Calculated properties

formula & symmetry & method & remark & speed of sound (longitudinal, polycrystalline) [km s⁻¹] & v$_t$ (polycrystal) [km s⁻¹] & Debye temperature Θ$_D$ from the average sound velocity [K] & measured \\
\hline
Al & - & PBE & - & 6.487 & 3.193 & 418.9 & longitudinal speed of sound 6420 m/s (298 K, rolled), transverse speed of sound 3.04 km/s (approximate), Debye temperature 390 K (fcc, 298 K) \\
intermetallic MnFeCo & I4mm, #107 & PBEsol & - & 5.690 & 3.300 & 491.5 & - \\
Al2Ga2As3Sb & Pmm2 & PBEsol & - & 5.001 & 2.854 & 326.2 & - \\
intermetallic Y$_2$AlIn$_5$ & I4/mmm, #139 & PBE & - & 3.687 & 1.980 & 227.5 & - \\
cubic perovskite CsSrF$_3$ & - & PBE & - & 3.972 & 2.175 & 255.6 & - \\
zinc-blende AlN & - & PBE & - & 10.49 & 6.102 & 914.3 & AlN (P63mc): longitudinal speed of sound 11 km/s, transverse speed of sound 6280 m/s (ceramic), Debye temperature 950 K \\
CsNbO3 & Pm-3m & r2SCAN & - & 7.297 & 4.347 & 594.2 & - \\
gallium arsenide GaAs & - & rev-vdW-DF2 & doubtful & 4.606 & 2.673 & 307.0 & longitudinal speed of sound 5.24 km/s, transverse speed of sound 3.35 km/s (single crystal, 300 K, piezoelectrically active shear mode), Debye temperature 360 K (300 K) \\
SnGeSi8 & P1 & PET-OMAD-S (machine-learned potential) & - & 6.523 & 3.684 & 439.3 & - \\
Lu$_2$InSbO$_6$ & R3, #146 & PBEsol & - & 4.953 & 2.468 & 344.7 & - \\
intermetallic CoTi & Pm$\bar{3}$m, #221 & EAM (force field) & - & 5.199 & 2.190 & 304.6 & Debye temperature 400 K (from elastic constants, quoted from Siethoff) \\
intermetallic RhCo & P6$_3$/mmc, #194 & PBEsol & - & 5.914 & 3.266 & 470.1 & - \\